Computed values

Within LDA, lead titanium niobium oxide (Pb2TiNbO6) (space group P4/mmm, #123) is found to have a mean density of states in a window of roughly ±0.2 eV centred on E_F of 0.245 states/eV per atom.
A sheet of MoS2 was studied in PBE, where its electron affinity (EA) equals 4.3 eV.
CdHg2Zn2Te5 (space group Imm2) was studied in PET-OMAD-S+D3(BJ) (machine-learned potential), where its bulk modulus B_0 equals 49 GPa.
ordered AlP0.5As0.5 (space group Pmn2_1, #31) was studied in PET-OMat-S+D3(BJ) (machine-learned potential), where its G_Hill equals 42.49 GPa, its E_Hill equals 108.5 GPa, its isotropic Poisson ratio (VRH) equals 0.276, its Vickers hardness H_V from an empirical formula equals 6.416 GPa, its v_L (polycrystal) equals 6.665 km s⁻¹ and its S-wave velocity of the polycrystalline material equals 3.706 km s⁻¹.
Within PBEsol, Mg2 S3 Se1 Zn2 (space group P3m1, #156) is found to have a computed direct band gap of 1.790 eV.
Within r²SCAN, zinc-blende beryllium sulfide is found to have an enthalpy of formation of -1.2 eV atom⁻¹. As measured, it has a formation enthalpy of -56.1 kcal/mol, or -1.22 eV/atom (298 K).
Within PET-OMat-S (machine-learned potential), vanadium nitride (space group P6_3/mmc, #194) (-0.5% (0001) biaxial strain) is found to have a strain energy of 0.920 meV atom⁻¹ and an average of the two in-plane principal stresses (tension taken as positive) of -3.482 GPa.
Within PBEsol, Ge5Si9 (space group R3m) (-1% biaxial strain in the (10-10) plane) is found to have a lattice constant c of 66.08 Å, a calculated density of 3.544 g/cm³, an average distance from each atom to its closest neighbor of 2.358 Å, a shortest bond length from Ge to its first coordination sphere of 2.373 Å, a maximum first-shell bond length around germanium of 2.429 Å and an ε_⊥ (normal to the (10-10) plane) of 0.548 %.
Within r²SCAN, indium gallium aluminum phosphide (InGaAlP3) (space group Cm, #8) (at 1 GPa) is found to have a directionally averaged hole effective mass (harmonic mean) of 0.293 m0.
Within PBEsol, tantalum pentoxide (space group Cmmm, #65) (-1.2% (010) biaxial strain) (remark: doubtful) is found to have an electron effective mass m* of 0.39 m0.
Within r²SCAN, Cd2 Hg1 S1 Te2 (space group Imm2, #44) (ε = +1.6% along [001], all other strain components zero) is found to have a strain energy of 1.108 meV atom⁻¹ and a uniaxial tensile stress (negative in compression) of 0.850 GPa.
Within AM05, a sheet of PbS is found to have a softest optical mode frequency at q = 0 (negative if unstable) of 39.86 cm^-1.
Within LDA, eulytine (bismuth orthosilicate) is found to have a V/N of 14 A^3/atom. Measurements on Bi4Si3O12 (I-43d) find a volume of 14.38 Å³/atom (diffraction).
Within SevenNet-0+D3(BJ) (machine-learned potential), ordered Ga1.5Al0.5O3 (space group Cm, #8) (-1% [001] uniaxial strain) is found to have a V/N of 10 A^3/atom.
MgAl2HfO6 (space group R32) was studied in LDA, where its enthalpy of formation equals -3.4 eV atom⁻¹.
cadmium tin copper oxide (CdSn3Cu2O6) (space group P4mm, #99) was studied in PBE+D3(BJ), where its calculated density equals 6.489 g/cm³, its average distance from each atom to its closest neighbor equals 2.108 Å, its a-axis length equals 3.885 Å, its lattice constant c equals 11.73 Å and its mean bond length between the Cu site and its 4 nearest neighbours equals 1.963 Å.
Within PBEsol, beta-silicon nitride (space group P6_3/m, #176) (-1.2% (0001) biaxial strain) is found to have a softest optical mode frequency at q = 0 (negative if unstable) of 165.3 cm^-1 and a direction-averaged optical dielectric constant of 4.297. In experiments on unstrained Si3N4 (P63/m), the electronic permittivity is 4.
Within SevenNet-l3i5 (machine-learned potential), Pd6InBBi (space group P-6) (remark: without LO-TO splitting) is found to have a top zone-centre optical mode of 396 cm^-1.
Within PBEsol, lanthanum titanium ruthenium oxide (La2TiRuO6) (space group P4/mmm, #123) is found to have a V/N of 12 A^3/atom.
Within r²SCAN, lanthanum manganese aluminum carbide (La3Mn3Al2C2) (space group P-4m2, #115) (at 12 GPa) is found to have a computed band gap of 0.0 eV.
niobium oxyphosphate (space group P4/nmm, #129) was studied in PBEsol, where its static ε_r equals 12.
Within PBEsol, Ge1 Hf1 Si1 Ti1 (space group Pmmm, #47) (at the lattice parameters of TiNbSiGe) is found to have an average distance from each atom to its closest neighbor of 2.565 Å and a mean bond length between the Hf site and its 12 nearest neighbours of 2.871 Å.
hcp Ag (space group P63/mmc) was studied in r²SCAN (remark: without LO-TO splitting), where its top zone-centre optical mode equals 167 cm^-1.
As2 Ga3 P1 (space group I-4m2, #119) (at the lattice parameters of Al3PAs2) was studied in PBE (remark: without LO-TO splitting), where its top zone-centre optical mode equals 338 cm^-1.